Computed values

MACE-MPA-0 (machine-learned potential) run on Nb4CN3 (Cm) finished: bulk modulus B_0 = 354 GPa
PET-OMat-S (machine-learned potential) run on Hf3Zr3SiC2N3 (Cm), +0.8% biaxial strain in the (001) plane finished: E(ε) − E(0) = 2.011 meV atom⁻¹, mean in-plane normal stress in the tension-positive convention = 2.902 GPa
GFN1-xTB (tight binding) run on WSSe (P3m1) finished: computed minimum direct band gap = 0.807 eV; vs observed: WSSe (alloy, P63/mmc): optical gap = 1.77 eV (1 layer, micro-photoluminescence peak)
GLLB-SC run on ZnTe (P63mc), -1% biaxial strain in the (0001) plane finished: computed minimum direct band gap = 2.124 eV; vs observed: unstrained ZnTe (F-43m): band gap = 2.2 eV (approximate)
GGA-PBEsol run on Ta2O5 (tantalum oxide) (Pmmn), uniaxial [001] strain of +1.5% finished: maximum first-shell Ta–neighbour separation r_max = 2.187 Å, avg. transverse strain ε_T = -0.281 %
LDA run on SiSn (R3m) (remark: doubtful: it includes the strain energy of another functional's geometry) finished: enthalpy of formation = 0.1 eV atom⁻¹
PET-OMat-S (machine-learned potential) run on MnFe3 intermetallic (P4/mmm) finished: total-energy difference E − E_P2/m = -11.60 meV atom⁻¹
MACE-MPA-0 (machine-learned potential) run on Si5CGe4 (Imm2), +1% biaxial strain parallel to (001) finished: lowest q = 0 optical phonon frequency ν_opt (minus sign if imaginary) = 73.24 cm-1
LDA (VWN) run on CoGe (cobalt germanide) (R-3m), +1% biaxial strain parallel to (11-20) finished: total magnetic moment per atom = 0.0 μB/atom
r²SCAN+rVV10 run on GaB4N5 (R3m), -1% biaxial strain parallel to (10-10) finished: average electron effective mass = 0.47 m₀
GGA-PBE run on BaSrZr2O6 (barium strontium zirconium oxide) (Imm2), uniaxial [001] strain of +2.4% finished: E(ε) − E(0) = 5.754 meV atom⁻¹, uniaxial stress (+ tensile, − compressive) = 5.337 GPa
GGA-PBE run on Ga2Al2P3As (R3m) finished: bulk modulus B_0 = 76 GPa
GGA-PBE run on MnCuZnAl intermetallic (P4mm) finished: N(E) within ~0.2 eV of E_F = 0.431 states/eV per atom, mean carrier speed at the Fermi energy = 4.637 10⁵ m/s, spin polarisation in the vicinity of the Fermi level = -19.14 %, maximum local spin moment = 2.560 μ_B
PBEsol+D3(BJ) run on CdHg3Cl8 (cadmium mercury chloride) (P-42m) finished: computed energy band gap = 1.7 eV
GGA-PBEsol run on LiHfZr2 intermetallic (Pmm2), under 6 GPa finished: unit cell dimension a = 2.966 Å, lattice parameter b = 4.925 Å, unit cell dimension c = 5.318 Å, ρ = 7.864 g/cm^3, average nearest-neighbour interatomic distance = 2.966 Å
GGA-PBE run on SrGaGeH (P3m1), on the lattice of CaGaGeH (remark: without LO-TO splitting) finished: highest optical phonon frequency at Γ = 1148 cm-1
HSE run on NbPtSe4 (niobium platinum selenide) (P21/m) finished: computed energy band gap = 0.0 eV
GW (G0W0 from PBEsol) run on zinc-blende AlP, lattice fixed to that of GaP finished: computed energy band gap = 2.3 eV; vs observed: unstrained AlP (F-43m): band gap = 2.45 eV (300 K, indirect absorption edge)
GGA-PBEsol run on Cs6OCl4 (R-3c) finished: ρ = 3.872 g/cm^3, average nearest-neighbour interatomic distance = 3.050 Å, unit cell dimension a = 13.11 Å, unit cell dimension c = 16.51 Å, mean first-shell distance ⟨R⟩ for the Cl site = 3.548 Å; vs observed: a = 13.247, c = 16.58 Å (diffraction)
WC run on BiRuLa2O6 (bismuth ruthenium lanthanum oxide) (R3) finished: spin polarisation in the vicinity of the Fermi level = -99.33 %, maximum local spin moment = 0.610 μ_B
LDA run on HfMoSe3Te (P3m1), +1% biaxial strain in the (0001) plane finished: computed energy band gap = 0.0 eV
GFN1-xTB (tight binding) run on ZnIn6SiN8 (Pm) finished: volume = 16 A^3/atom
GGA-PBE run on In4GaP5 (I-4m2) finished: average electron effective mass = 0.05 m₀
r²SCAN run on In (P63/mmc) finished: N(E) within ~0.2 eV of E_F = 0.393 states/eV per atom
GGA-PBEsol run on W2GeSi3 (Pm), uniaxial [001] strain of +1.5% finished: volume = 14 A^3/atom
PBEsol0 run on SnS2 (tin sulfide), sheet, uniaxial Δa/a_0 = +4% at fixed transverse dimensions, with a the shortest lattice vector finished: VBM depth below vacuum = 7.8 eV
RPBE run on In3AlN4 (indium aluminum nitride) (Cm), under biaxial strain of +1.5% in the (001) plane, other dimensions fixed (remark: doubtful: the gap is so narrow that the bands may be inverted) finished: average electron effective mass = 0.05 m₀
GGA-PBE run on MgCo16Al12 intermetallic (I-43m) finished: enthalpy of formation = -0.2 eV atom⁻¹
rev-vdW-DF2 run on Ti2VS2Se4 (P3m1) finished: enthalpy of formation = -1.1 eV atom⁻¹
GGA-PBE run on SnMoTe4 (tin molybdenum telluride), sheet finished: N(E) within ~0.2 eV of E_F = 0.563 states/eV per atom
TPSS run on WGeSi (I4mm) finished: computed energy band gap = 0.0 eV
PET-OMAD-S (machine-learned potential) run on Li2PbAl intermetallic (P4/mmm) finished: bulk modulus B_0 = 35 GPa